Calculated properties

At the PET-OMat-S (machine-learned potential) level, Mg2SSe (R-3m) shows a volume of 19.3 Å³ per atom. According to HSE12+SOC, MgLaAgSi2 (I-4m2, tetragonal) has a volume of 20.3 Å³ per atom. According to DFT (PBEsol), HfNb3C4 (Pm-3m, cubic) has a volume of 11.3 Å³ per atom. According to SevenNet-l3i5 (machine-learned potential), Cs2SrPb2Se4 (C2/m, monoclinic) has a volume of 38.9 Å³ per atom. According to hybrid DFT (HSE06), LaPtAl3 (I4mm, tetragonal) has a volume of 20.4 Å³ per atom. According to DFT (r2SCAN), Zr4Mo (I4/m) has a volume of 21.5 Å³ per atom. At the DFT (PBEsol) level, Ag2ZnSiSTe3 (Cm, monoclinic) shows a volume of 26.5 Å³ per atom. At the SOGGA level, CaZnVO4 (Imma, orthorhombic) shows a volume of 11.9 Å³ per atom. At the DFT (r2SCAN) level, Hf6Nb2CrIn3 (Cmmm, orthorhombic) shows a volume of 20.3 Å³ per atom. According to HSE06+D3(BJ), AgBrCl (P2_1/m, monoclinic) has a volume of 25.0 Å³ per atom. At the PET-OMat-S (machine-learned potential) level, PbGeSi4 (Cm, monoclinic) shows a volume of 23.8 Å³ per atom. According to DFT (r2SCAN), CsRbLi4AsP (Pmm2) has a volume of 25.2 Å³ per atom. According to SOGGA11, Cd3HgSTe3 (P3m1, trigonal) (uniaxial [11-20] strain of -0.5%) has a volume of 35.5 Å³ per atom. At the DFT (r2SCAN) level, GaAl2N3 (P-3m1) shows a volume of 8.6 Å³ per atom. According to DFT (r2SCAN), NiAs-type SnCu (P6_3/mmc, hexagonal) has a volume of 18.6 Å³ per atom. As measured, it has a volume of 19.33 Å³/atom (diffraction). According to DFT (r2SCAN), rubidium hydrogen sulfide (Cmcm, orthorhombic) has a volume of 26.0 Å³ per atom. At the DFT (PBEsol) level, KMgN3O6 (R3) shows a volume of 12.1 Å³ per atom. At the r2SCAN+rVV10 level, V2Te (P4/nmm) shows a volume of 18.1 Å³ per atom. At the DFT (PBEsol) level, ZrNbTiN3 (P6_322, hexagonal) shows a volume of 10.9 Å³ per atom. According to optB88-vdW, dreyerite (bismuth orthovanadate) has a volume of 15.0 Å³ per atom. In the lab, it shows a volume of 14.63 Å³/atom (diffraction). At the optB86b-vdW level, MoN (P63/mmc) (at 6 GPa) shows a volume of 9.8 Å³ per atom. In experiments on MoN (P63mc) at ambient pressure, the volume is 10.01 Å³/atom (diffraction). At the r2SCAN+D3(BJ)+SOC level, Y3GaO6 (Cmc21) (at 12 GPa) shows a volume of 12.3 Å³ per atom. At the PET-OMAD-S (machine-learned potential) level, Cd4HgSe5 (I-4) shows a volume of 28.3 Å³ per atom. At the DFT (PBEsol) level, Zn4S2SeTe (I-42m, tetragonal) shows a volume of 22.0 Å³ per atom. According to r2SCAN+rVV10, AuTlBr4 (C2/m, monoclinic) (biaxial ε∥ = -2.25%, (010) plane) has a volume of 31.4 Å³ per atom. At the MS-B86bl level, V5Pd (Cmmm, orthorhombic) (uniaxial [001] strain of -0.75%) shows a volume of 13.5 Å³ per atom. According to r2SCAN+rVV10, KSc2BiO6 (R3) (at 8 GPa) has a volume of 12.8 Å³ per atom. According to hybrid DFT (HSE06), LiCuSc2S4 (I-42m) has a volume of 21.9 Å³ per atom. At the r2SCAN+SOC level, Ta3Ir5 (Amm2, orthorhombic) shows a volume of 15.4 Å³ per atom. At the DFT (r2SCAN) level, Mn6SiGe2 (P-62m, hexagonal) shows a volume of 13.7 Å³ per atom. According to optB88-vdW, zinc-blende cobalt mononitride has a volume of 9.6 Å³ per atom. According to DFT (r2SCAN), Rb2TaNbO6 (Imm2, orthorhombic) has a volume of 13.5 Å³ per atom.